Calculated properties

AgCuPdSb in P3m1, trigonal was studied in LAK (remark: doubtful), where its Fermi-surface average of v$_{F}$ equals 7.797 10⁵ m/s. Within DFT-PBEsol, CNa$_{6}$S in Pmmm, orthorhombic is found to have a volume per atom of 26.3 A^3/atom. Within DFT-PBE, ordered W$_{0.75}$Mo$_{0.25}$ in P2/m, monoclinic is found to have a density of states N(E) averaged over approximately E$_{F}$ ± 0.2 eV of 0.475 states/eV per atom and a Fermi-surface average of v$_{F}$ of 7.343 10⁵ m/s. Within DFT-PBEsol, GaInNSb in P3m1, trigonal ((0001) in-plane biaxial strain of +1%) is found to have a volume per atom of 21.7 A^3/atom. Within HSE06@PBE, As$_{3}$Ga$_{5}$InP$_{3}$ in P3m1, trigonal (under 3 GPa pressure) is found to have a theoretical minimum vertical band gap of 1.514 eV. Within DFT (LDA), BiSbSnTe$_{4}$ in R3m, rhombohedral (remark: doubtful: the gap is so narrow that the bands may be crossed or inverted) is found to have a theoretical bandgap of 0.09 eV. Within PET-OMAD-S (machine-learned potential), IMg$_{2}$P in P3m1, trigonal is found to have a lowest zone-centre optic mode frequency (negative when imaginary) of 51.38 cm⁻¹. NbSe$_{2}$Te$_{2}$Ti in P3m1, trigonal was studied in rev-vdW-DF2, where its formation enthalpy equals -0.73 eV/atom. NiAu in R-3m was studied in DFT-PBE, where its density of states N(E) averaged over approximately E$_{F}$ ± 0.2 eV equals 1.270 states/eV per atom, its Fermi-surface average of v$_{F}$ equals 2.890 10⁵ m/s, its spin polarization near E$_{F}$ equals -66.89 % and its maximum local spin moment equals 0.442 μB. Within SevenNet-l3i5 (machine-learned potential), ordered Ta$_{0.25}$Nb$_{0.75}$Te$_{2}$ in P2/m, monoclinic (remark: doubtful: it includes the strain energy of another functional's geometry) is found to have a formation enthalpy of -0.40 eV/atom. AlInO$_{3}$ in R3m, rhombohedral (same cell size and shape as GaAlO$_{3}$) was studied in GW (G0W0 from PBE), where its theoretical minimum vertical band gap equals 1.900 eV. Within DFT-r2SCAN, GaInN$_{6}$Sc$_{4}$ in Pm, monoclinic is found to have a theoretical bandgap of 1.45 eV. Within HSE06@PBE, ordered Ge$_{0.5}$Si$_{2.5}$N$_{4}$ in I$\bar{4}$, tetragonal ((100) in-plane biaxial strain of +4.5%) is found to have a theoretical bandgap of 4.69 eV. MoPtS$_{4}$ in P$\bar{6}$m2, hexagonal was studied in DFT (LDA) (remark: doubtful: it includes the strain energy of another functional's geometry), where its formation enthalpy equals -0.47 eV/atom. Measurements on PbS (Fm-3m) find a highest zone-centre phonon of 65.04 cm⁻¹ (300 K, zone-centre TO phonon). rock salt PbS was studied in WC (remark: without LO-TO splitting), where its highest Γ-point phonon frequency equals 72 cm⁻¹. half-Heusler HfNiSi was studied in DFT (LDA), where its lowest zone-centre optic mode frequency (negative when imaginary) equals 254.1 cm⁻¹.